Calculated properties

Task: estimate the PBE0 result for As2 In5 P2 Sb1 (R3m).
Answer: computed band-gap energy 0.40 eV

Q: What does DFT-r2SCAN give for Cd1 O4 Y2 (Cmcm)?
A: The ρ_calc is 6.035 g/cm3, the nearest-neighbor distance averaged over all atoms is 2.246 Å, the lattice constant a is 3.284 Å, the lattice constant b is 10.85 Å, the c is 10.94 Å and the mean Cd-site bond distance (CN = 2) is 2.265 Å.

Task: estimate the DFT-r2SCAN result for Ag4 Ge2 S4 Se1 Te1 (Cm) (remark: doubtful).
Answer: directionally averaged hole effective mass (harmonic mean) 0.275 m_e

Q: What does rVV10 give for Bi1 F8 Mg1 Sb1 (Cm)?
A: The G_VRH is 22.82 GPa, the polycrystalline Young's modulus (Hill) is 61.28 GPa, the highest Γ-point phonon frequency of the simulation cell is 522.1 1/cm and the Hill-averaged Poisson ratio is 0.343.

Q: What does optB88-vdW give for Ba1 Bi1 O6 Sr1 Ta1 (R3)?
A: The atomic volume is 15.7 Å3/atom.

Task: estimate the rev-vdW-DF2 result for rhombohedral InSe (remark: without LO-TO splitting).
Answer: highest-frequency Γ mode without LO–TO splitting 217 1/cm
As measured, it has a highest zone-centre phonon of 227 cm⁻¹ (gamma (layered), Raman).

Task: estimate the DFT (LDA) result for In2 Ta1 Ti3 (P4/mmm).
Answer: density of states within about 0.2 eV of the Fermi energy 0.740 states/eV per atom

Task: estimate the DFT-HSE06 result for BaSb2O6 (P4/mmm) (-2% biaxial strain in the (001) plane) (remark: doubtful).
Answer: computed minimum direct band gap 1.415 eV